DFT results

Calculations on rhombohedral ZnHg2PbTe4 in R3m (in the CdHg2ZnTe4 lattice) with DFT-HSE06 yield a calculated band gap of 0.77 eV. Calculations on V2PtSi2 in Immm (on the lattice of V2NiSi2) with r2SCAN+rVV10 yield a calculated band gap of 0.00 eV. Calculations on tetragonal NiRuNb2 in P4/mmm with HISS yield a calculated band gap of 0.00 eV. Calculations on WMo3Se4Te4 in P3m1 (+3.38% shear strain between [1-100] and [11-20]) with r2SCAN+D3(BJ) yield a calculated band gap of 0.29 eV. Calculations on trigonal PdKO6Br in P312 with DFT-HSE06 yield a calculated band gap of 3.24 eV. Calculations on Y3GaN in Pm-3m (+0.8% uniaxial strain along [001]) with DFT-HSE06 yield a calculated band gap of 0.00 eV. Calculations on triclinic SeOF2 (selenium oxydifluoride) in P1 with optPBE-vdW yield a calculated band gap of 3.76 eV. In the lab, unstrained WBa2O5 (Pnma) shows a band gap of 3.9 eV (powder, UV-vis diffuse reflectance). Calculations on orthorhombic WBa2O5 in Pnma (+3.6% axial strain along [100] at fixed cross-section) with DFT-HSE06 yield a calculated band gap of 4.33 eV. Calculations on W3MoS3Se5 in P3m1 (+1% biaxial strain in the (0001) plane) with HISS yield a calculated band gap of 0.86 eV. With DFT-HSE06, we obtain for CrSnO2 in P63/mmc (-0.75% biaxial strain in the (11-20) plane) a calculated band gap of 0.00 eV. Calculations on hexagonal Ir3V in P6_3/mmc with r2SCAN+SOC yield a calculated band gap of 0.00 eV. With DFT-PBEsol, we obtain for tetragonal GeSi3C4 in P-4m2 (ε_[001] = -3%, uniaxial) a calculated band gap of 1.23 eV. Calculations on BaPdZn3 in I4mm with DFT-r2SCAN yield a calculated band gap of 0.00 eV. With DFT-r2SCAN, we obtain for tetragonal ZnCdMg6Te8 in P4/mmm a calculated band gap of 0.00 eV. Calculations on monoclinic GaInCr2O6 in Pm with PBEsol+SOC yield a calculated band gap of 0.00 eV. In the lab, unstrained ZnP2 (β) shows a band gap of 1.6 eV (single crystal, direct, forbidden transition, E perpendicular to c, optical absorption). Calculations on tetragonal ZnP2 (zinc diphosphide) in I4_122 (in the CdP2 lattice) with SCAN yield a calculated band gap of 0.66 eV.